formula  space group  system  method  remark  result  experiment
tetragonal Y4ScSb5(100) surface  I4/m, #87  14.4 Å thick  HSE06  -  DOS near E_F (about ±0.2 eV) 0.084 states/eV per atom  -
cubic Cs2AgGaCl6(110) surface  Fm-3m, #225  7.2 Å thick  HSE06  -  electron affinity 3.9 eV  -
trigonal Au3CuSn4  P-3m1, #164  point defect In_Sn (site 1 of 4), 1 in every 24 substituted  SG4  doubtful: it includes the strain energy of another functional's geometry  ΔE_sub 0.1 eV  -
tetragonal UPS(100) surface  P4/nmm, #129  11.1 Å thick  r2SCAN  -  work function Φ 3.9 eV  -
monoclinic GaAlAsSb(010) surface  Cm, #8  10.6 Å thick  HSE06  doubtful: it includes the strain energy of another functional's geometry  surface formation energy 0.4 J m⁻²  -
BaLaNO  R3m  (11-20) surface, 5.7 Å film  PBEsol  -  surface formation energy 1.1 J m⁻²  -
monoclinic Sn5GeSi4  Cm, #8  point defect Ge_Si^{×} (next to 4 Sn), supercell size: 30 atoms, reference: pure elements  SOGGA  -  formation enthalpy -0.2 eV  -
monoclinic CuTaO3  C2/m, #12  -  M08-HX  -  calculated widest band gap in the vicinity of the Fermi level 6.016 eV; calculated electronic gap between occupied and empty levels 6.016 eV  CuTaO3 (R-3c): band gap = 2.23 eV (powder, diffuse reflectance)